At the r2SCAN level, RhPd2 (P-3m1) shows a magnetic moment of 0.7 Bohr magnetons per atom.
At the r2SCAN level, Ca3La2Ag3VF18 (Pm) shows a shear modulus G of 25 GPa and an elastic modulus (E) of 62 GPa.
According to r²SCAN+rVV10, Zr3Zn5 (Cmcm) has a magnetic moment of 0.0 Bohr magnetons per atom.
At the r2SCAN level, Ag2B2TeS3 (C2) shows a crystallographic density Dx of 5.39 g/cm³, a decomposition energy ΔEd (compound minus competing phases) of 145 meV per atom and a cohesive energy of the solid of 3.84 eV/atom.
Experimentally, Tl2Sn2S5 (C2/c) has a volume of 25.97 Å³/atom (diffraction). At the r²SCAN+rVV10 level, Tl2Sn2S5 (C2/c) shows a volume of 26 Å³/atom.
Measurements on KBiO2 (C2/c) find a volume of 18.92 Å³/atom (diffraction). According to HSEsol, KBiO2 (C2/c) has a volume of 19 Å³/atom.
According to r²SCAN+rVV10, Si2Se (Cmcm) has an elongation of the Wulff shape of 1.2, a flatness of the crystal's equilibrium form of 5.18, a percentage of total facet area from the dominant form in the equilibrium morphology of 76 %, a Wulff-shape surface energy Σγ_hkl A_hkl/ΣA_hkl of 0.343 J m⁻², a formation energy ΔEf for a 5 nm crystallite of -0.097 eV/atom and a Wadell sphericity of the Wulff polyhedron of 0.57.
According to r²SCAN+rVV10, the (101) surface of TlMgCl3 (Pnma) has an E_surf of 0.3 J m⁻².
According to r²SCAN+rVV10, GdSiB (P-6m2) has a largest site-resolved magnetic moment of 7.06 μB, a saturation magnetic polarisation Js of 0.00 T, a magnitude of the spin polarisation of the Fermi-level density of states of 0.00 % and an energetic preference for ferromagnetism over the lowest-lying alternative ordering of -26 meV per magnetic atom.
According to r2SCAN, dimagnesium plumbide (Pnma) has a magnetic moment of 0.0 Bohr magnetons per atom.
According to r²SCAN+rVV10, the (10-14) surface of La2Te (R-3m) has an E_surf of 0.7 J m⁻².
At the PBEsol level, ordered TiGe0.75Si0.25 (P21/m) shows a magnetic moment of 0.0 Bohr magnetons per atom.
According to NEVPT2, farringtonite Mg3(PO4)2 (P21/c) (ion: Ni2+, site: Mg) has a position of the ³T_2(³F) band of Ni²⁺ of 0.88 eV, an E(³T_1(F)) of Ni²⁺ of 1.53 eV and a Ni²⁺ ³T_1(P) band position of 3.18 eV.
According to r²SCAN+rVV10, the (10-13) face of TiRh3Zn2 (P-3m1) has an E_surf of 2.5 J m⁻².
According to HSE06, (H3O)4HfOsF12 (P-1) has a calculated band-gap energy of 2.5 eV.
At the r²SCAN+U level, V9O22 (P-1) shows a crystallographic density Dx of 3.53 g/cm³.
At the HSE06 with spin-orbit coupling level, Cu2ZnGeTe2S2 (Pmn21) shows a calculated band-gap energy of 1.3 eV.
At the r²SCAN+rVV10 level, Mg2ZnTe3 (Cc) shows an ionisation energy of a hydrogen-like donor of 38.5 meV, an effective donor Bohr radius aD of 22.9 Å and a total (electronic + ionic) dielectric constant ε0 for screening of a point charge of 8.2.
According to r2SCAN, Ta2VB4 (Immm) has a volume of 10 Å³/atom.
At the r²SCAN+rVV10 level, PtIn17Se27 (R3) shows a crystallographic density Dx of 6.08 g/cm³, a decomposition energy ΔEd (compound minus competing phases) of 18 meV per atom, a cohesive energy of the solid of 3.40 eV/atom and an electronic DOS g(EF) of 0.13 per eV per atom.
At the r²SCAN+rVV10 level, the (-111) surface of Ga3Mo(NO2)4(NO3)16 (P1) (remark: perhaps lowered by a distortion) shows an E_surf of 0.5 J m⁻².
According to the study of doping limits (r²SCAN, against HSE06's band edges), MgIn2N2 (R-3m) has an n-type Fermi-level limit below EC of -0.56 eV, an E_pin(p-type) − E_VBM of 0.37 eV and a minimum of the electron and hole doping limits of -0.56 eV.
At the HSE06 level, Y3Mg3N (Fd-3m) shows a calculated band-gap energy of 0.0 eV.
According to HSE06, Ag4Hg3Sn2Se9 (Cm) (carriers: holes) has a HSE06 hole effective mass along the lightest direction of 0.20 m_0, a maximum effective mass of holes over all directions with the HSE06 hybrid functional of 4.47 m_0, an assured HSE06 hole DOS effective mass of 0.80 m_0, a p-type Fermi surface complexity factor calculated with the HSE06 hybrid functional of 2.2, an assured Nv*K* for holes (HSE06) of 2.2 and a smallest HSE06 direct gap between the top two valence bands near the band edge of 0.06 eV.
At the HSEsol level, Cu2MgGeTe4 (I-42m) shows a magnetic moment of 0.0 Bohr magnetons per atom.
According to HSE06+D3, Zn3Se2S (Cmc21) has a calculated band-gap energy of 2.9 eV.
At the the study of a defect in HSE06 (with r²SCAN's lattice and size correction) level, Ni substituting for Si (Ni_Si) in ordered Mg0.5Cd0.5SiAs2 (I-4) shows a HSE06 donor ionization energy of 1.76 eV, a HSE06 acceptor ionisation energy of the defect, measured from the top of the valence band of 0.40 eV and a HSE06 depth of the defect's deepest level from the nearer band edge of 0.82 eV.
According to r²SCAN+rVV10, CdI2-type magnesium diiodide (P-3m1) has a sliding energy barrier of 1.06 meV/Å^2 and a sliding energy barrier (higher value if there are two interlayer gaps) of 1.06 meV/Å^2.
According to r2SCAN, PbZr15O32 (P1) has a volume of 12 Å³/atom.
According to r2SCAN, the (101) surface of UCoAs2 (P4/nmm) has an E_surf of 1.2 J m⁻².
Experiment gives SnTe (Fm-3m) a density of 6.478 g/cm³ and a cohesive energy of 568 kJ/mol (heats of formation). At the r²SCAN+rVV10 level, rock salt tin monotelluride (Fm-3m) shows a crystallographic density Dx of 6.41 g/cm³ and a cohesive energy of the solid of 3.24 eV/atom.
According to r²SCAN+rVV10, the (20-21) face of CaZn2As2 (P-3m1) has an E_surf of 0.8 J m⁻².